Calculated properties

Compound & Space group & System & Method & Remark & Result & observed \\
\hline
CuInIrZr & F-43m & - & PET-MAD-S 1.6 (machine-learned potential) & - & formation enthalpy -0.50 eV/atom & - \\
AgInRh$_{2}$ & P4/mmm & - & HSE03 & - & min. optical phonon freq. at Γ (imag. as negative) 136.6 1/cm & - \\
N$_{3}$PZr$_{4}$ & Pm-3m & - & GGA-PBEsol & - & ρ$_{calc}$ 6.759 g/cm3; mean nearest-neighbour (NN) spacing 2.378 angstrom; a 4.756 angstrom; average distance between P and its 6 nearest neighbours 2.378 angstrom; average distance between N and its 6 nearest neighbours 2.378 angstrom & - \\
Ag$_{3}$CdPt$_{6}$ & Pm & +2.25% biaxial strain in the (010) plane & r²SCAN & - & volume per atom 16.4 A^3/atom & - \\
GeO$_{8}$Zr$_{3}$ & P-43m & - & rigid-ion Morse (force field) & - & volume per atom 11.0 A^3/atom & GeO8Zr3 (I-42m): volume = 10.91 Å³/atom (diffraction) \\
AgAlSe$_{8}$Tl$_{4}$ & P-42m & - & GGA-PBEsol & without LO-TO splitting & top zone-centre optical mode 352 1/cm & - \\
o-hafnium dioxide & Pca2$_{1}$ & -3% biaxial strain in the (001) plane, other dimensions held & r2SCAN0 & - & theoretical band gap 7.28 eV & unstrained HfO2 (phase not stated): band gap = 5.68 eV \\
AsSb$_{3}$Sn$_{2}$Zn$_{2}$ & C2 & - & r²SCAN & doubtful: the gap is so narrow that the bands may be crossed or inverted & theoretical band gap 0.09 eV & - \\
Ta$_{3}$VW$_{4}$ & P4/mmm & - & HSE & - & DOS within ~0.2 eV of E$_{F}$ 0.671 states/eV per atom & - \\
MoRu3Co2 & P-6m2 & - & SevenNet-0 (machine-learned potential) & - & isotropic shear modulus μ (Hill approximation) 34.75 GPa; VRH Young's modulus 99.63 GPa; c$_{11}$ 319.3 GPa; c$_{12}$ 277.7 GPa; c$_{13}$ 174.7 GPa; c$_{33}$ 358.9 GPa & - \\
PdS$_{3}$Si & C2/m & - & r2SCAN+rVV10 & - & hole effective mass (harmonic mean over directions) 1.381 m0 & - \\
Ag3SeF & R3 & - & r²SCAN & doubtful & static dielectric constant κ 15.7 & - \\
CuAlI4 & I-4 & - & PET-OMat-S+D3(BJ) (machine-learned potential) & - & c$_{44}$ 15.64 GPa; Voigt-Reuss-Hill Poisson ratio ν$_{VRH}$ 0.239; longitudinal sound velocity v$_{l}$ (polycrystalline) 2.394 km s⁻¹; polycrystalline transverse sound velocity 1.403 km s⁻¹; Θ$_{D}$ (elastic) 142.1 K & - \\
AlAs$_{2}$GaSb$_{4}$ & Cm & - & SevenNet-0 (machine-learned potential) & - & min. optical phonon freq. at Γ (imag. as negative) -63.85 1/cm & - \\
CuHfZr$_{2}$ & P4/mmm & - & GGA-PBEsol & - & formation enthalpy -0.10 eV/atom & - \\
Al6P3As2Sb & P3m1 & - & HSE & - & theoretical min. direct gap 1.139 eV; hole effective mass (harmonic mean over directions) 0.284 m0 & - \\
Au$_{3}$Ca$_{4}$CuGa$_{2}$ & Cm & - & GGA-PBEsol & - & formation enthalpy -0.60 eV/atom & - \\
NbRhTaTi & F-43m & on the lattice of TiTaMoRh & r²SCAN & - & electron-phonon coupling strength λ 0.413; electronic mean free path ℓ at 300 K 5.250 nm & - \\
Mg$_{6}$NiPd$_{4}$Pt & I4/mmm & -0.8% uniaxial strain along [001] & HSE & - & theoretical band gap 0.00 eV & - \\
CsNaHgTe2 & I-4m2 & - & GGA-PBEsol & without LO-TO splitting & top zone-centre optical mode 198 1/cm & - \\
AlBiIn$_{3}$P$_{3}$ & R3m & - & revTPSS & doubtful: it includes the strain energy of another functional's geometry & formation enthalpy -0.08 eV/atom & - \\
Au$_{2}$MgSi$_{2}$Ti & P-6m2 & - & GGA-PBEsol & - & bulk modulus K 125 GPa & - \\
LiNaSe & P4$_{2}$/mmc & - & r²SCAN & - & formation enthalpy -1.30 eV/atom & - \\
H$_{6}$Mg$_{2}$Sr & P4/mmm & at 12 GPa & N12 & - & volume per atom 10.1 A^3/atom & - \\